Q: What does PET-OMAD-S (machine-learned potential) give for Hf3Zr5N8 [P-6m2] (-0.75% uniaxial strain along [0001])?
A: The volume is 11.5 A^3/atom.

Task: estimate the Tersoff (force field) result for C [Ia-3].
Answer: isotropic aggregate V_S 10.39 km s⁻¹ and Debye temperature from elastic constants 1929 K
In experiments on C (diamond, Fd-3m), the transverse speed of sound is 12.3 km/s (derived from measured elastic constants) and the Debye temperature is 2240 K.

Q: What does SevenNet-0 (machine-learned potential) give for tetragonal Pb3ZrTi2O9 [P4mm] (remark: without LO-TO splitting)?
A: The top zone-centre optical mode is 865 cm-1.

Task: estimate the PBEsol result for tetragonal Cs2LiBiBr6 [P4/mmm].
Answer: density 4.444 g/cm³, average nearest-neighbor distance 2.963 Å, lattice constant a 5.630 Å, cell parameter along the c axis 11.33 Å and mean bond length between the Br site and its 2 nearest neighbours 2.821 Å

Task: estimate the PET-MAD-S 1.6 (machine-learned potential) result for δ-AuSn [P63/mmc] (-3% biaxial strain in the (11-20) plane).
Answer: volume 22.4 A^3/atom
Measurements on unstrained AuSn (P63/mmc) find a volume of 22.35 Å³/atom (diffraction).

Q: What does PBEsol give for orthorhombic La3TaO7 [C222_1] (constrained to the Y3TaO7 lattice)?
A: The harmonic mean of the directional hole effective masses is 2.342 m_0.

Task: estimate the HSE06@PBE result for RbLiNb2O6 [R3] (on the lattice of KLiNb2O6).
Answer: calculated minimum direct band gap 5.952 eV

Q: What does PBEsol give for TiCo6Ge6 [P6/mmm] (-3% biaxial strain in the (0001) plane) (remark: doubtful)?
A: The ΔE vs. the undeformed cell is 29.47 meV atom⁻¹.

Task: estimate the GFN1-xTB (tight binding) result for monoclinic SiSn [C2/c].
Answer: volume 26.7 A^3/atom

Q: What does GFN1-xTB (tight binding) give for zinc-blende SnGe (external pressure of 4.5 GPa) (remark: without LO-TO splitting)?
A: The top zone-centre optical mode is 253 cm-1.

Q: What does MACE-MPA-0 (machine-learned potential) give for tetragonal CdIn2Se4 [I-42m] (biaxially strained by -1.2% in the (001) plane)?
A: The ΔE vs. the undeformed cell is 1.132 meV atom⁻¹ and the direction-averaged in-plane stress σ_ip (positive for tension) is -0.502 GPa.

Q: What does HSE06@PBE give for monoclinic InAl5N6 [Cm]?
A: The calculated band gap is 3.60 eV.